First-principles data

crystal; symmetry; case; experimental value; method; remark; result
La₂PdO₄; I4/mmm; same cell size and shape as La₂CuO₄; -; PBEsol; -; theoretical E_gap 0.00 eV
SnSSe; Cm; biaxially strained by +1.6% in the (001) plane; -; PBE+D3(BJ); -; "lattice parameter a 13.21 angstrom; b lattice parameter 7.626 angstrom; lattice parameter c 5.817 angstrom; D_calc 5.209 g/cm^3; nearest-neighbor distance averaged over all atoms 2.653 angstrom; shortest S–neighbor distance in the first coordination shell 2.610 angstrom"
Sr2HfTiO6; P4/mmm; at 10 GPa; -; PBEsol; doubtful; mh* (harmonic average over directions) 1.186 m_0
Bi₅Sb₃Te₁₂; Pm; -; -; PW91; doubtful: it includes the strain energy of another functional's geometry; formation enthalpy -0.14 eV/atom
HfZr₂Ti₂N₅; R3m; -; -; r2SCAN; -; density of electronic states g(E) within roughly 0.2 eV on either side of the Fermi level 0.357 states/eV per atom
LaScAl₂O₆; P4/mmm; -; -; RPBE; -; V/N 10.6 Å³ per atom
germanium monosulfide; -; 2D sheet; -; HSE06; -; theoretical E_gap 1.83 eV
Ga₃AlP₄; Amm2; under an applied pressure of 6 GPa; -; PBE; -; theoretical direct band gap 1.502 eV
LiCuS; F-43m; at 8 GPa; -; PBEsol; without LO-TO splitting; maximum zone-center phonon frequency (no LO-TO splitting) 447 cm-1
Ga₄SeS₃; P3m1; (0001) biaxial strain, ε∥ = -2.4%, ε⊥ = 0; -; PBE+D3(BJ); -; static relative permittivity 9.2
MnFeCo₃Ni₃; P4̄m2; (001) biaxial strain, ε∥ = +2%, ε⊥ = 0; -; SevenNet-0 (machine-learned potential); -; "ΔE vs. the undeformed cell 8.027 meV per atom; mean in-plane stress (negative in compression) 5.689 GPa"
Sc₃In₂N₅; I4/mmm; biaxially strained by +1% in the (001) plane; -; r2SCAN+D3(BJ); -; "ΔE vs. the undeformed cell 2.774 meV per atom; mean in-plane stress (negative in compression) 3.696 GPa"
inverse perovskite La₃InN; -; (001) biaxial strain, ε∥ = -3%, ε⊥ = 0; -; r2SCAN; -; lowest optical phonon frequency at Γ (imaginary shown as negative) 76.65 cm-1
Li₂NbSbO₆; R3; ordered R3 structure with 46% unlike-atom pairs; -; LDA; -; "lattice parameter a 5.185 angstrom; lattice parameter c 13.91 angstrom; D_calc 4.992 g/cm^3; nearest-neighbor distance averaged over all atoms 1.962 angstrom"
TaNbW₂Si₈; Cmm2; ordered Cmm2 structure with 50% unlike-atom pairs; -; LAK; -; density of electronic states g(E) within roughly 0.4 eV on either side of the Fermi level 0.219 states/eV per atom
rutile WO2; P42/mnm; -; WO2 (P21/c): density = 11.05 g/cm³; PBEsol; -; "D_calc 10.86 g/cm^3; nearest-neighbor distance averaged over all atoms 1.970 angstrom; lattice parameter a 4.964 angstrom; lattice parameter c 2.679 angstrom; average of the 6 shortest interatomic distances from the W site 2.018 angstrom"
In3Sb; Pmm2; -1.2% biaxial strain in the (100) plane; -; r2SCAN; -; V/N 27.3 Å³ per atom
TiSTe; -; 2D sheet, biaxially strained in plane by +2%; -; PBE; -; "ΔE vs. the undeformed cell 5.781 meV per atom; mean in-plane stress (σxx + σyy)/2 (negative in compression) 1.315 N/m"
Nb6AlSb; Pm-3; +1.5% uniaxial strain along [111]; -; LDA+SOC; -; theoretical E_gap 0.00 eV
Ru₂GeSi; P2₁; biaxially strained by +1.5% in the (001) plane; -; PBEsol; without LO-TO splitting; maximum zone-center phonon frequency (no LO-TO splitting) 420 cm-1
PbGe₃S₄; Pm; -; -; r2SCAN; -; mh* (harmonic average over directions) 1.205 m_0
cubic rubidium lead iodide; Pm3̄m; -; -; PBEsol0; -; theoretical direct band gap 2.466 eV
spinel tricobalt tetroxide; -; under an applied pressure of 8 GPa; Co3O4 (normal spinel, Fd-3m) at ambient pressure: ordered moment = 3.02 μB (for Co); rev-vdW-DF2; -; largest local spin magnetic moment μ_spin 2.259 Bohr magnetons
MgHg3Ge2Se8; C2; +0.8% biaxial strain in the (001) plane; -; PBEsol+D3(BJ); -; V/N 25.2 Å³ per atom
zinc-blende aluminum antimonide; -; biaxially strained by +3% in the (111) plane; unstrained AlSb (F-43m): volume = 28.86 Å³/atom (diffraction); RPBE; -; V/N 32.3 Å³ per atom
AsNbSe4; Cmmm; -; -; PET-MAD-S 1.6 (machine-learned potential); -; formation enthalpy -0.29 eV/atom
WMoGe₂Si₂; P4mm; -; -; LAK; -; density of electronic states g(E) within roughly 0.2 eV on either side of the Fermi level 0.076 states/eV per atom
TiCo₂; P6₃/mmc; -; -; PET-OMat-S (machine-learned potential); -; formation enthalpy -0.31 eV/atom
tellurium trioxide; R3̄c; under an applied pressure of 5 GPa; TeO3 (R-3c) at ambient pressure: volume = 11.35 Å³/atom (diffraction); PBE; -; V/N 11.6 Å³ per atom
Si₂CGe; P4̄m2; -; -; PBEsol; -; "lattice parameter a 3.411 angstrom; lattice parameter c 5.116 angstrom; D_calc 3.927 g/cm^3; nearest-neighbor distance averaged over all atoms 2.058 angstrom"
HgZnSe₂; R3̄m; same cell size and shape as PbZnSe₂; -; PBE; -; "nearest-neighbor distance averaged over all atoms 2.842 angstrom; average of the 6 shortest interatomic distances from the Hg site 3.020 angstrom"
B₂NSb; R3m; -; -; PET-MAD-S 1.6 (machine-learned potential); -; V/N 12.4 Å³ per atom